Simulation summary

## VCsBr₃ (space group P6₃/mmc), (101̄0) plane strained biaxially by +3%
DFT-PBEsol results
remark: not the ground state
calculated electronic band gap: 0.5 eV

## Bi₂Cd₃S₂Cl₈ (space group C2/m)
LDA (VWN) results
calculated electronic band gap: 2.6 eV

## PtHfSe₂Te₂ (space group P2/m), at a pressure of 6 GPa
DFT-PBEsol results
calculated electronic band gap: 0.0 eV

## InGaN2 (space group P3m1), +3% biaxial strain in the (11-20) plane, other dimensions held
AM05 results
calculated electronic band gap: 0.0 eV
experimental value: In0.5Ga0.5N (alloy, wurtzite, P63mc): band gap 1.75 eV (film, 295 K, optical absorption)

## cubic SrTiO3 (space group Pm-3m)
GW (G₀W₀@PBE) results
calculated electronic band gap: 3.2 eV
experimental value: band gap 3.25 eV (perovskite, indirect)

## iron thiogallate, 2D sheet
DFT-PBE results
remark: not the ground state
calculated electronic band gap: 0.0 eV

## SnTiPb₂O₆ (space group P4/mmm)
DFT-PBEsol results
calculated electronic band gap: 1.8 eV

## VLi₃S₄ (space group P4̄3m)
DFT-PBEsol results
calculated electronic band gap: 1.9 eV

## HfGeTiSiO₈ (space group I4̄m2), at a pressure of 20 GPa
BLYP results
calculated electronic band gap: 1.1 eV

## SnHfO₄ (space group Cmmm), uniaxially strained by +2% along [010], zero transverse strain
PBE0@PBE results
calculated electronic band gap: 4.8 eV

## HfSSe (space group P3m1), -1.5% uniaxial strain along [1-100]
GW (G₀W₀@PBE) results
calculated electronic band gap: 1.1 eV

## Fe3GaBi (space group R-3m)
DFT (r2SCAN) results
calculated electronic band gap: 0.0 eV